Computed values

Compound; Symmetry; System; Functional; Remark; Result; measured
CaGeN2; I-42d; Sb substituting for Ge, 1 in 8; PBE+D3(BJ); -; "theoretical largest eigenvalue gap in the neighborhood of the Fermi level 1.756 eV; theoretical energy separation between the highest filled and lowest empty states 0.000 eV"; -
MnNiSe2; R3m; -; rev-vdW-DF2; -; formation energy -0.31 eV per atom; -
BaNCSI; P21/m; -; GLLB-SC; -; hole eff. mass (directional harmonic avg.) 0.962 mₑ; -
ordered Sn0.75Ge0.25Te0.25S0.75Se; -; 2D slab; DFT-r2SCAN; doubtful: it includes the strain energy of another functional's geometry; formation energy -0.32 eV per atom; -
Al3BiAsSb; P3m1; Pb_Al (next to 1 As and 3 Sb), 1/12 substitution; DFT-r2SCAN; -; substitutional energy 1.55 eV; -
BiSbSeTe2; R3m; 2D slab, 3 layers thick; HSE06@PBE; doubtful; valence band maximum below the vacuum level 5.02 eV; -
ferroelectric LiNbO3; R3c; (11-20) surface, 5.1 Å film; DFT (LDA); -; theoretical bandgap energy 3.46 eV; bulk LiNbO3 (trigonal, R3c): band gap = 4.2 eV (single crystal)
trigonal Te(0001) slab; P3121; t_film = 7.9 Å; HSEsol; -; theoretical bandgap energy 0.00 eV; bulk Te (P3221): band gap = 0.33 eV
CuZnS2; P3m1; -; PET-MAD-S 1.6 (machine-learned potential); -; "shear modulus (VRH average) 26.21 GPa; modulus of elasticity (Hill average) 70.96 GPa; single-crystal elastic constant C11 119.4 GPa; single-crystal elastic constant C12 66.21 GPa; single-crystal elastic constant C13 54.53 GPa; single-crystal elastic constant C33 137.6 GPa"; -
LaRhGe3; I4mm; -; optB88-vdW; -; electronic DOS in a window of about ±0.2 eV centered on the Fermi energy 0.338 states/eV per atom; -
HfZrCO; R3m; -; DFT-PBE; -; electronic DOS in a window of about ±0.4 eV centered on the Fermi energy 0.285 states/eV per atom; -
CoNiGeSi; P21; -; WC; doubtful: it includes the strain energy of another functional's geometry; formation energy -0.39 eV per atom; -
ordered LiCl0.6Br0.4(11-20) slab; R-3m; t_film = 7.2 Å; DFT-PBE; -; CBM depth below vacuum 1.82 eV; -
Ga3Al3P2As4; P3m1; Ti substituting for Ga (site 3 of 3), 1 in 9; WC; -; maximum site-projected spin moment 0.603 μB; -
4H-SnS2; -; Cl_S (site 2 of 2), 25% Cl doping; PBE+D3(BJ); -; "a-axis lattice constant 3.721 Å; length of lattice vector c 11.98 Å; avg. dopant–NN distance (3 neighbors) 2.828 Å; change in cell volume per atom 6.048 %"; -
baddeleyite-type TaNO; -; -; HSE06@PBE; -; theoretical bandgap energy 3.29 eV; band gap = 2.5 eV (approximate value)